DFT results

PBE predicts that LiMgPdCd [F-43m] has a lowest optical phonon frequency at Γ (imaginary shown as negative) of 125.8 1/cm. r2SCAN predicts that NaNGeO [R3m] has a density of 2.994 g/cc, a unit-cell parameter a of 3.718 Å and a c-axis lattice parameter of 17.46 Å. revPBE+D3(BJ) gives CdTe (+3% isotropic strain within the (001) plane) a total energy per atom referenced to zero strain of 5.960 meV per atom and an average in-plane stress (σxx + σyy)/2 (tensile > 0) of 0.905 GPa. PBE predicts that rock-salt CaSe [Fm-3m] has a volume of 26.4 Å³/atom. HSE06@PBE gives delafossite AgInO2 [R-3m] (+1.5% isotropic strain within the (0001) plane) a calculated minimum vertical band gap of 2.549 eV. When unstrained AgInO2 (3-layer polytype, R-3m) is measured, the smallest direct gap is 3.0 eV (powder, diffuse reflectance). PBEsol predicts that W [Im-3m] has a unit-cell parameter a of 3.152 Å, a density of 19.49 g/cc, a nearest-neighbor distance averaged over all atoms of 2.730 Å and a mean W–neighbor distance (8 nearest neighbors) of 2.730 Å. In the lab, W (Im-3m) shows a = 3.16 Å (bcc, 298 K) and a density of 19.27 g/cm³ (bcc). LDA predicts that In2AlNAs2 [I-4m2] has a calculated band gap of 0.00 eV. GFN1-xTB (tight binding) predicts that NiSi2 [Fm-3m] (remark: without LO-TO splitting) has a highest Γ-point phonon frequency of 187 1/cm. PBEsol predicts that zinc-blende AlAs [F-43m] has an electron band mass of 0.31 m0. Measurements on it find an electron mass of 0.35 m_e (density-of-states, approximate). PBEsol gives B2 AgCd (under an applied pressure of 3 GPa) a volume of 17.6 Å³/atom. When AgCd (Pm-3m) at ambient pressure is measured, the volume is 18.46 Å³/atom (diffraction). PBEsol gives SrPt2 [Fd-3m] a density of 13.62 g/cc, a nearest-neighbor distance averaged over all atoms of 2.899 Å, a unit-cell parameter a of 7.754 Å and a ⟨d⟩ from the Sr site to its 16 NNs of 3.250 Å. When it is measured, the density is 13.65 g/cm³ (Cu2Mg type (C15)) and a = 7.777 Å (C15 Cu2Mg type). PBEsol gives fluorite-type LaH2 [Fm-3m] a lowest optical phonon frequency at Γ (imaginary shown as negative) of 838.0 1/cm, a λ of 0.197 and an electronic mean free path ℓ at 300 K of 10.53 nm. PBE predicts that HfMoN2 [P-6m2] has a DOS near EF (about ±0.2 eV) of 0.606 states/eV per atom and a Fermi velocity averaged over the Fermi surface of 2.813 10⁵ m/s. PET-OMAD-S (machine-learned potential) predicts that LiAsF6 [R-3] has a shear modulus (VRH average) of 15.78 GPa, a Young's modulus (Voigt–Reuss–Hill average) of 35.87 GPa, an elastic tensor component C11 of 31.78 GPa, an elastic tensor component C12 of -1.41 GPa, an elastic tensor component C13 of 12.41 GPa and an elastic tensor component C33 of 50.55 GPa. PBE+SOC predicts that Ag ([001]–[110] shear strain: +3%) has a DOS near EF (about ±0.2 eV) of 0.268 states/eV per atom, a Fermi velocity averaged over the Fermi surface of 14.19 10⁵ m/s and a τ of 0.903 GPa. PET-OMAD-S (machine-learned potential) predicts that hcp Hf [P63/mmc] (+4.5% shear strain between [0001] and [11-20]) has a lowest optical phonon frequency at Γ (imaginary shown as negative) of 76.88 1/cm. PET-OMat-S (machine-learned potential) predicts that CaSn [Cmcm] has a volume of 30.8 Å³/atom. PBEsol predicts that MoTiN2 [R3m] has a lowest optical phonon frequency at Γ (imaginary shown as negative) of 127.3 1/cm. HSE06@PBE gives normal spinel MgAl2O4 (uniaxial strain ε = -2% along [001]) a calculated minimum vertical band gap of 7.120 eV. PBE predicts that AlBP2 [P3m1] (-1% isotropic strain within the (11-20) plane) has a volume of 15.9 Å³/atom. PBEsol predicts that Li2CN2 [I4/mmm] has a bulk modulus B0 of 52 GPa. PBEsol predicts that Al3P2N [Imm2] (remark: doubtful: the gap is so narrow that the bands may be inverted) has a hole eff. mass (directional harmonic avg.) of 0.499 m0. PBEsol on HSE06 bands + spin-orbit coupling predicts that Li3P [Fm-3m] has an electron mobility (directional average, 300 K) of 94.13 cm2/V·s and an isotropically averaged hole mobility (T = 300 K) of 51.34 cm2/V·s. PBEsol predicts that Ti2AlC MAX phase [P63/mmc] (+2% biaxial strain in the (0001) plane) has a volume of 14.0 Å³/atom.